Compound & Symmetry & Functional & Result & experiment \\
\hline
Li$_4$GaRhO$_6$ & C2 & DFT-r2SCAN & electronic density of states at the Fermi level N(E$_F$) 0.23 per eV per atom & - \\
RbTlHfS$_3$ & P2$_1$/m & r2SCAN+rVV10 & average Bader volume per Rb atom 26.8 Å3; average Bader volume per Tl atom 28.6 Å3; average Bader volume per Hf atom 12.6 Å3; average Bader volume per S atom 29.1 Å3 & - \\
ScMgB4 & Immm & DFT-r2SCAN & imaginary dielectric function ε$_2$ (interband only) at 0.5 eV 7.1; imaginary dielectric function ε$_2$ (interband only) at 0.75 eV 8.6; imaginary dielectric function ε$_2$ (interband only) at 1 eV 11; imaginary dielectric function ε$_2$ (interband only) at 1.25 eV 16; imaginary dielectric function ε$_2$ (interband only) at 1.5 eV 21; imaginary dielectric function ε$_2$ (interband only) at 2 eV 14 & - \\
UHg$_{2}$CsI$_{6}$ & #148 & r2SCAN+U & in-plane (ab) electron effective mass 48 m₀ & - \\
VPd$_6$Cu$_2$ & C2/m & DFT-r2SCAN & shortest V–Pd bond length 2.53 Å; shortest Pd–Cu bond length 2.61 Å & - \\
LZC & R$\bar{3}$ & r2SCAN+rVV10 & average volume per atom 22.3 Å3/atom & - \\
Ba$_2$MgPtAu & P4/nmm & DFT-r2SCAN & density of states at the Fermi level with spin-orbit coupling 0.59 per eV per atom & - \\
CsCuSc$_2$S$_4$ & Cmcm & DFT-r2SCAN & Cu quadrupolar coupling constant C$_Q$ (absolute value) 17.0 MHz; highest ν$_{NQR}$(Cu) 8.80 MHz; main component V$_{zz}$ of the EFG tensor at Sc 0.90 ×10²¹ V/m²; scandium electric field gradient (EFG) asymmetry parameter 0.78; Sc quadrupolar coupling constant C$_Q$ (absolute value) 4.80 MHz; highest ν$_{NQR}$(Sc) 0.961 MHz & - \\
Tl$_2$NpI$_2$Cl$_4$ & C2/m & r2SCAN+rVV10 & magnetic moment per atom 0.33 Bohr magnetons per atom & - \\
Th2Al & I4/mcm & DFT-r2SCAN & spectral reflectance R(λ) at 450 nm 74 %; spectral reflectance R(λ) at 550 nm 73 %; spectral reflectance R(λ) at 633 nm 73 %; spectral reflectance R(λ) at 650 nm 73 % & - \\
NaAu$_3$TiSe$_4$ & P$\bar{4}$3m & r2SCAN+rVV10 shifted to the HSE06 gap & α at 589 nm (direct transitions only) 6.7 per μm; theoretical maximum power conversion efficiency of a 0.5 μm thick solar cell from direct absorption 18.3 % & - \\
zinc blende magnesium telluride & - & DFT-r2SCAN & non-SOC r2SCAN band gap 3.16 eV & band gap = 3.6 eV \\
CrSO$_4$·5H$_2$O & P$\bar{1}$ & r2SCAN+U+rVV10 & bulk modulus 36 GPa & - \\
MnNi$_3$Cu$_4$ & C2/m & DFT-r2SCAN & C$_{44}$ 68.8 GPa; C$_{55}$ 59.4 GPa; C$_{66}$ 62.9 GPa; C$_{15}$ 25.6 GPa; C$_{25}$ -13.0 GPa; C$_{35}$ -12.4 GPa & - \\
CaAgAl$_4$ & C2/m & DFT-r2SCAN & calculated band-gap energy 0.00 eV & - \\
Sc2Pd4GaAl & P4/mmm & DFT-r2SCAN & bulk modulus 142 GPa & - \\
SrRh$_2$Al$_8$ & Pbam & DFT-r2SCAN & resistivity–mean free path product along the worst axis 140 ×10⁻¹⁶ Ω m² & - \\
CuMnCrSe$_4$ & Imma & DFT-r2SCAN & C$_{11}$ 118 GPa; C$_{12}$ 51.0 GPa; C$_{13}$ 57.9 GPa; C$_{22}$ 119 GPa; C$_{23}$ 57.7 GPa; C$_{33}$ 110 GPa & - \\
Ca$_2$FeIrO$_6$ & P2$_1$/c & r2SCAN+U & splitting between the top valence band and the next same-spin band 0.01 eV & - \\
Ni$_2$PdSi & Cmcm & DFT-r2SCAN & bulk modulus 201 GPa & - \\
HfNbV & Imma & DFT-r2SCAN & magnitude of the V spin magnetic moment with spin-orbit coupling 1.26 μB & - \\
C$_9$H$_{13}$F$_6$N$_2$O$_2$PRu & P1 & r2SCAN+rVV10 & calculated band-gap energy 3.34 eV & - \\
LaPd$_5$Ga$_2$ & Immm & DFT-r2SCAN & electronic density of states at the Fermi level N(E$_F$) 0.44 per eV per atom & - \\
Ca$_4$ZnGa$_2$ & R$\bar{3}$m & DFT-r2SCAN & average Bader charge of Ca 1.28 e; average Bader charge of Zn -0.97 e; average Bader charge of Ga -2.08 e & - \\
K2CuBr2Cl2 & Cmmm & DFT-HSE06 & max. abs. magnetic moment per Cu atom (within atomic spheres) 0.58 μB & - \\
Cs$_2$PdAt$_6$ & Fm$\bar{3}$m & r2SCAN+rVV10 & intraband plasma frequency 1.36 eV; rms electron group velocity at E$_F$ 2.71 ×10⁵ m/s; bulk resistivity × electron mean free path 85.4 ×10⁻¹⁶ Ω m² & - \\
Tl$_2$BiAsTe$_4$ & P2/m & r2SCAN+rVV10 & mean energy of the filled bismuth 6p states measured from the valence band edge -3.83 eV; As 4s electron count per atom (filled states) 2.0; mean energy of the filled arsenic 4s states measured from the valence band edge -10.81 eV; As 4p electron count per atom (filled states) 2.9; mean energy of the filled arsenic 4p states measured from the valence band edge -4.02 eV; Te 5s electron count per atom (filled states) 1.8 & - \\
K$_2$CaTa$_2$O$_7$ & I4/mmm & DFT-r2SCAN & valence-band hole effective mass within the ab plane 2.5 m₀; effective hole mass along the crystallographic c axis 48 m₀ & - \\
Li$_2$TcGaH$_6$ & Cm & DFT-r2SCAN & average volume per atom 10.7 Å3/atom & - \\
LiVFeSi & F$\bar{4}$3m & DFT-r2SCAN & non-SOC r2SCAN band gap 0.58 eV & - \\
VNi$_9$Si$_2$ & P4/mmm & DFT-r2SCAN & spectral reflectance R(λ) at 450 nm 62 %; spectral reflectance R(λ) at 550 nm 67 %; spectral reflectance R(λ) at 633 nm 68 %; spectral reflectance R(λ) at 650 nm 68 % & - \\
Ta$_2$WRh$_9$ & P4/mmm & DFT-r2SCAN & E$_{form}$ -0.52 eV/atom & - \\